OFR2 gives double perovskite Cs2AgInF6 in Fm-3m a cell volume per atom of 18 Å3/atom.
SevenNet-l3i5 (machine-learned potential) predicts that orthorhombic SeO2 in Ama2 (remark: doubtful: it relaxed to a cell whose proportions differ from the given one's by over 8%) has a cell volume per atom of 17 Å3/atom. When SeO2 (P42/mbc) is measured, the volume is 14.75 Å³/atom (286 K, diffraction).
HSE06 hybrid DFT gives antiperovskite Mn3ZnN in Pm-3m a cell volume per atom of 13 Å3/atom. As measured, it has a volume of 11.88 Å³/atom (diffraction).
PET-OMat-S (machine-learned potential) gives OII-HfO2 (-3% [010] uniaxial strain) a cell volume per atom of 10 Å3/atom. As measured, unstrained HfO2 (P21/c) has a volume of 11.53 Å³/atom (diffraction).
r2SCAN meta-GGA gives TaNiCo4 in F-43m a cell volume per atom of 12 Å3/atom.
MS0 predicts that orthorhombic TaRuNiCu in Pmmm ((001)-plane biaxial strain: -0.8%) has a cell volume per atom of 13 Å3/atom.
GFN1-xTB (tight binding) gives orthorhombic Sn2Ge5C in Cmm2 a cell volume per atom of 22 Å3/atom.
MACE-MPA-0 (machine-learned potential) predicts that orthorhombic WRu2Ag in Ama2 has a cell volume per atom of 15 Å3/atom.
GGA-PBEsol predicts that chalcopyrite ZnSiN2 (external pressure of 15 GPa) has a cell volume per atom of 10 Å3/atom.
HSE06 hybrid DFT gives tetragonal Cd2GeSiAs4 in I-4 (external pressure of 1.5 GPa) a cell volume per atom of 24 Å3/atom.
HSE06 hybrid DFT gives tetragonal Pd3Au in I4/mmm a cell volume per atom of 16 Å3/atom.
GGA-PBEsol predicts that trigonal MgCd5Se4Te2 in P3m1 has a cell volume per atom of 30 Å3/atom.
PET-OMAD-S (machine-learned potential) predicts that tetragonal Al2CS in I-42d has a cell volume per atom of 15 Å3/atom.
HSE06 hybrid DFT gives triclinic MgGa2S3Se in P1 a cell volume per atom of 23 Å3/atom.
rVV10 predicts that HfSnPtSe6 in Cm has a cell volume per atom of 25 Å3/atom.
MACE-MPA-0 (machine-learned potential) predicts that rhombohedral Sn3Si5 in R3m (external pressure of 2 GPa) has a cell volume per atom of 25 Å3/atom.
GGA-PBEsol gives rhombohedral In2Al5N4As3 in R3m a cell volume per atom of 16 Å3/atom.
PBEsol+U predicts that 2H-ScCuO2 has a cell volume per atom of 13 Å3/atom. As measured, it has a volume of 12.79 Å³/atom (300 K, diffraction).
SevenNet-l3i5 (machine-learned potential) gives monoclinic Pb2Sn2HgTe5 in Cm a cell volume per atom of 34 Å3/atom.
rigid-ion Morse (force field) gives SiO2 in I41/amd (remark: doubtful: it relaxed to a cell whose proportions differ from the given one's by over 8%) a cell volume per atom of 9 Å3/atom. In experiments on SiO2 (P3221), the volume is 12.56 Å³/atom (diffraction).
PET-MAD-S 1.6+D3(BJ) (machine-learned potential) gives CuBS2 in I-42d (+4.5% uniaxial strain along [001]) a cell volume per atom of 14 Å3/atom.
mBEEF predicts that rhombohedral SrCaAsBr in R3m has a cell volume per atom of 32 Å3/atom.
GFN1-xTB (tight binding) gives trigonal B3N2As in P3m1 a cell volume per atom of 8 Å3/atom.
GGA-PBEsol predicts that monoclinic Cs3Rb5Se4 in Pm has a cell volume per atom of 40 Å3/atom.
rVV10 gives Pb2SnCl6 in R-3m a cell volume per atom of 30 Å3/atom.
r²SCAN+SOC predicts that tetragonal ZnY2ScC in P4/mmm has a cell volume per atom of 21 Å3/atom.
r2SCAN meta-GGA gives rhombohedral Sn3S in R-3c a cell volume per atom of 26 Å3/atom.
HSE06+D3(BJ) predicts that triclinic MgBiSbF12 in P1 has a cell volume per atom of 14 Å3/atom.
AM05 predicts that In2GaPSb2 in P-4m2 has a cell volume per atom of 30 Å3/atom.
GGA-PBEsol gives rhombohedral Cd5Se3Te2 in R3m a cell volume per atom of 30 Å3/atom.
r²SCAN+D3(BJ) predicts that tetragonal SrCa3S4 in P4/mmm (+1.5% [110] uniaxial strain) has a cell volume per atom of 24 Å3/atom.
r2SCAN meta-GGA gives monoclinic AlAsO4 in P2/c a cell volume per atom of 9 Å3/atom. Experiment gives AlAsO4 (P3121) a volume of 13.61 Å³/atom (173 K, diffraction).